* BaSi2S5 (R-3c): HSE06 computed least direct gap 3.89 eV, computed band gap with spin-orbit coupling 3.88 eV
* HgZnBeTe3 (Pmn21): HSE06 computed least direct gap 1.58 eV, computed band gap with spin-orbit coupling 1.42 eV
* Li7BiS2 (C2/m): r2SCANh computed least direct gap 2.30 eV, density 3.14 g/cm³
* Cs3Bi2Cu3O6 (R-3m): HSE06 computed least direct gap 2.78 eV, computed band gap with spin-orbit coupling 2.69 eV, density 5.36 g/cm³, energy above competing phases 86 meV/atom
* Na2IrN (P3_112): HSE06 computed least direct gap 0.15 eV, computed band gap with spin-orbit coupling 0.00 eV
* columbite-type zinc metavanadate: HSE06 computed least direct gap 3.52 eV [experiment: ZnV2O6 (C2/m): smallest direct gap = 2.6 eV (powder, diffuse reflectance)]
* Ca2Y2HfSi3O13 (P-1): HSE06 computed least direct gap 5.71 eV
* ordered Sn0.125Ge0.75Si0.125 (I-4): HSE06 computed least direct gap 0.82 eV, computed band gap with spin-orbit coupling 0.58 eV
* Ba4As2Te (I-42d): r2SCAN computed least direct gap 1.50 eV
* M'-type gadolinium orthotantalate: HSE06 computed least direct gap 6.12 eV
* Ni2Pd5O12 (P2/m): r2SCANh computed least direct gap 1.54 eV, density 6.32 g/cm³, energy above competing phases 83 meV/atom
* NaLa3GeS3 (I4_132): HSE06 computed least direct gap 0.42 eV, computed band gap with spin-orbit coupling 0.20 eV
* BiAlTeO6 (Pna2_1): HSE06 computed least direct gap 4.58 eV
* YBO3 (R-3c): HSE06 computed least direct gap 7.08 eV
* La7Al5Ti3O24 (R3): HSE06 computed least direct gap 4.81 eV, density 6.11 g/cm³, energy above competing phases 22 meV/atom
* Pb2NiF6 (P-3): r2SCAN+U+rVV10 computed least direct gap 4.60 eV